Calculated properties

formula & symmetry & case & expt. & functional & remark & result \\
\hline
monoclinic cobalt dinitride & P2_1/c & fixed IrN2 cell & - & r2SCAN & - & mean NN distance 1.532 Å; average Co-site bond length (6 nearest neighbors) 2.104 Å \\
GdAuOSe & P4/nmm & - & - & HSE06 & - & magnetization M 1.75 Bohr magnetons per atom \\
tetragonal ordered HfFeIrIn0.5Ga0.5 & P-4m2 & - & - & PET-OMat-S (machine-learned potential) & - & mean atomic volume 15.6 A^3/atom \\
rhombohedral Mn2O6SnZn & R3 & ferromagnetic (0001) planes stacked antiferromagnetically & - & LC-ωPBE & - & calculated band-gap energy 7.45 eV \\
Ta2WMoCo8 & P3m1 & - & - & EAM (force field) & - & lowest ω_opt(Γ) (< 0 if imaginary) 53.07 1/cm \\
monoclinic ordered VPtS3Te0.5Se0.5 & Cm & - & - & r2SCAN & - & magnetization M 0.19 Bohr magnetons per atom \\
rhombohedral LaP2Sc & R-3m & fixed LaYP2 cell & - & r2SCAN & - & mean NN distance 2.889 Å; average Sc-site bond length (6 nearest neighbors) 2.836 Å \\
tetragonal AlGa4Ir & I4/mcm & under biaxial strain of -3.6% in the (001) plane & - & r2SCAN & doubtful: the average over energy may be far from the value at the Fermi level itself, and can even change the other way & density of states within about 0.4 eV of the Fermi energy 0.358 states/eV per atom \\
In2B2Al3As7 & R3m & -3% biaxial strain in the (0001) plane, other dimensions held & - & r2SCAN & - & R(589 nm) 31.68 %; index of refraction n for 589 nm light 3.544; imaginary refractive index (589 nm) 0.323; index of refraction n for 193 nm light 1.492; imaginary refractive index (193 nm) 2.842 \\
cubic Laves phase Ir2U & - & - & - & LDA & - & density of states within about 0.2 eV of the Fermi energy 1.746 states/eV per atom; spin polarization near EF 34.10 %; largest atomic spin magnetic moment 0.905 μ_B \\
tetragonal VZr8 & I4/mmm & - & - & HSE06 & not the ground state; doubtful & E_f 0.21 eV/atom \\
Ta7W & R-3m & - & - & SevenNet-l3i5 (machine-learned potential) & - & arithmetic mean of the Voigt and Reuss shear moduli 25.54 GPa; polycrystalline Young's modulus (Hill) 73.63 GPa; elastic constant C11 230.6 GPa; elastic constant C12 186.4 GPa; elastic constant C13 200.1 GPa; elastic constant C33 252.2 GPa \\
triclinic C6H8O4 & P1 & at a pressure of 4 GPa & - & MN12-SX & - & calculated min. direct gap 5.000 eV \\
TiMo3 & R-3m & +3% biaxial strain in the (11-20) plane, other dimensions held & - & SevenNet-0 (machine-learned potential) & - & strain energy Es 37.34 meV atom⁻¹; average of the two in-plane principal stresses (tension taken as positive) 11.64 GPa \\
orthorhombic Ag3Au2 & Immm & sheared by +5.4% between the [010] and [100] axes & - & PBEsol & - & calculated band-gap energy 0.00 eV \\
trigonal S6Sn2Te & P-31m & - & - & TASK & - & hole eff. mass (directional harmonic avg.) 1.353 m₀ \\
monoclinic As4S3Se2 & C2/c & -2.4% axial strain in the [100] direction & - & r2SCAN+rVV10 & doubtful & imaginary refractive index (589 nm) 0.935 \\
orthorhombic Ir2V & Cmcm & - & - & SevenNet-0 (machine-learned potential) & - & bulk modulus B0 289 GPa \\
trigonal Ca3FeMn2O9 & P3m1 & fixed Sr3Mn2FeO9 cell & - & PBEsol & - & mean NN distance 2.010 Å; average Ca-site bond length (12 nearest neighbors) 2.687 Å \\
ZrTiS6 & P-1 & - & - & HSE06+D3(BJ) & - & mean atomic volume 18.6 A^3/atom \\
TaSe2 & R-3m & +1.6% biaxial strain in the (0001) plane & unstrained TaSe2 (3R, R-3m): a = 3.428, c = 19.1 Å (phase reported at Ta excess x 0.03-0.25); unstrained TaSe2 (CdCl2 type, R-3m): density = 8.593 g/cm³ (powder, X-ray density) & r2SCAN+D3(BJ) & - & a-axis lattice constant 3.537 Å; c 19.09 Å; density ρ 8.160 g/cm³; mean NN distance 2.601 Å; minimum first-shell distance around Se 2.601 Å; maximum first-shell bond length around selenium 2.601 Å \\
orthorhombic Cr3Fe3Ga2 & Pmmm & - & - & PBEsol & doubtful & density of states within about 0.2 eV of the Fermi energy 0.831 states/eV per atom; spin polarization near EF -6.30 %; largest atomic spin magnetic moment 2.028 μ_B \\
Cr3Si-type Mo3Pt & - & - & volume = 15.50 Å³/atom (diffraction) & MS1 & - & mean atomic volume 15.3 A^3/atom \\
tetragonal MoNb3Ru2 & P4/mmm & biaxially strained by +2% in the (001) plane, cell otherwise fixed & - & HSE06 & - & calculated band-gap energy 0.00 eV \\